Simulation summary

Formula & Space group & System & expt. & Theory & Remark & Result \\
\hline
LiRh3 & Imm2, orthorhombic & +1.6% biaxial strain in the (100) plane & - & RPBE & - & calculated band-gap energy 0.0 eV \\
SeO2 & Pmc21, orthorhombic & +2% biaxial strain in the (001) plane & - & PBE+D3(BJ) & - & d_max from Se to its first coordination shell 1.846 Å; out-of-plane strain normal to (001) -2.076 % \\
La2YLuO6 & Pm & +1.6% biaxial strain in the (100) plane, other dimensions held & - & PBE & - & E_strain 6.969 meV per atom; mean in-plane stress (negative in compression) 4.417 GPa \\
W2IrAg & Pmm2 & - & - & PBEsol & - & density of states within about 0.2 eV of the Fermi energy 0.683 states/eV per atom; Fermi velocity averaged over the Fermi surface 3.855 10⁵ m/s \\
γ-InSe & R3m, rhombohedral & - & a = 4.002, c = 24.961 Å (γ, single crystal), density 5.53 g/cm³ (rhombohedral) & PBE+D3(BJ) & - & unit cell dimension a 4.038 Å; c 24.92 Å; density 5.488 g/cm³; average nearest-neighbor distance 2.662 Å \\
GdCo3B2 & P6/mmm, hexagonal & -1.5% uniaxial strain along [0001] & unstrained GdCo3B2 (P6/mmm): saturation moment per atom 1.15 μB & PBEsol & - & net magnetic moment μ 1.2 μ_B/atom \\
L12 TiPd3 & Pm-3m, cubic & - & - & EAM (force field) & - & shear modulus (VRH average) 33.94 GPa; polycrystalline Young's modulus (Hill) 94.32 GPa; elastic stiffness coefficient c11 164.7 GPa; elastic stiffness coefficient c12 131.4 GPa; elastic stiffness coefficient c44 54.39 GPa; VRH Poisson's ratio 0.390 \\
MgCdSSe & R3m, rhombohedral & -2.4% uniaxial strain along [0001] & - & PET-OMat-S (machine-learned potential) & - & E_strain 2.769 meV per atom; σ (uniaxial, tension positive) -1.380 GPa \\
Ag3Bi & Pm-3m & - & - & LDA & without LO-TO splitting & top zone-centre optical mode 133 1/cm \\
InGaSb2 & P3m1, trigonal & - & - & PET-OMAD-S+D3(BJ) (machine-learned potential) & - & lowest zone-center optical phonon frequency (negative if imaginary) 26.46 1/cm \\
CdZrSb2 & P3m1, trigonal & - & - & PBE & - & cell volume per atom 30 A^3/atom \\
MoH6 & Im-3m, cubic & - & - & LDA & - & calculated band-gap energy 0.0 eV \\
In3GaSe3S & P3m1, trigonal & -3% biaxial strain in the (0001) plane & - & HSEsol & - & calculated band-gap energy 1.7 eV \\
MgAl2S4 & - & 2D slab & - & rev-vdW-DF2 & - & ionization potential (IP) 5.3 eV \\
Ag6GeCrS8 & Pm, monoclinic & -1% biaxial strain in the (010) plane & - & PBEsol & - & E_strain 1.001 meV per atom; mean in-plane stress (negative in compression) -0.756 GPa \\
Rb2Ca2AsSb & P4mm, tetragonal & +1.5% biaxial strain in the (001) plane & - & HSE06@PBE & - & calculated minimum direct band gap 2.117 eV \\
Pb2Si2CGe3 & Amm2, orthorhombic & - & - & PET-OMat-S (machine-learned potential) & - & E_f 0.3 eV per atom \\
Pt3TeSSe4 & - & 2D slab, -0.8% uniaxial strain along a shortest lattice vector & - & HSE06@PBE & - & calculated minimum direct band gap 1.541 eV \\
WMoCo2 & Cmmm & on the lattice of TaMoCo2 & - & PBE & - & net magnetic moment μ 0.0 μ_B/atom \\
Ru5NiGe3Si3 & Imm2, orthorhombic & - & - & PBEsol & - & density of states within about 0.4 eV of the Fermi energy 0.427 states/eV per atom \\
GeBiSbTe4 & - & 2D slab, -1% biaxial strain in its plane & - & r²SCAN+rVV10 & doubtful & ionization potential (IP) 4.8 eV \\
Sn3N4 & I-43d, cubic & - & Sn3N4 (Fd-3m): band gap 1.6 eV (powder, soft X-ray absorption and emission spectroscopy) & HSE06@PBE & - & calculated band-gap energy 1.0 eV \\
GeSi2 & P3m1 & - & - & r²SCAN & - & density 3.412 g/cm³; average nearest-neighbor distance 2.375 Å; unit cell dimension a 3.895 Å; c 9.539 Å; mean bond length between the Ge site and its 4 nearest neighbours 2.393 Å \\
YSc4Al2N7 & I4mm, tetragonal & -2.4% biaxial strain in the (100) plane & - & r²SCAN & - & calculated minimum direct band gap 0.156 eV \\